Simulation summary

rhombohedral aluminium carbide, biaxially strained by +1% in the (0001) plane, cell otherwise fixed
functional: DFT-PBE
calculated smallest direct gap: 1.990 eV

zinc-blende GaAs in F-43m
functional: PBEsol on HSE06 bands with spin–orbit coupling
electron mobility at 300 K (mean over directions): 9116 cm²/(V s)
electron mobility at 300 K (in the strained plane, on average): 9116 cm²/(V s)
electron mobility at 300 K (normal to the strained plane): 9116 cm²/(V s)
hole mobility at 300 K (mean over directions): 399.9 cm²/(V s)
hole mobility at 300 K (in the strained plane, on average): 399.9 cm²/(V s)
hole mobility at 300 K (normal to the strained plane): 399.9 cm²/(V s)
observed: electron mobility = 8500 cm²/(V s) (300 K, handbook's upper value for pure samples), hole mobility = 400 cm²/(V s) (low field)

tetragonal AuCsI3 perovskite in I4/mmm
functional: HSE06@PBE
calculated smallest direct gap: 0.819 eV
observed: band gap = 1.31 eV (mixed-valence double perovskite, direct)

D022 Ni3Ta in I4/mmm
functional: SevenNet-l3i5 (machine-learned potential)
energy of formation: -0.38 eV per atom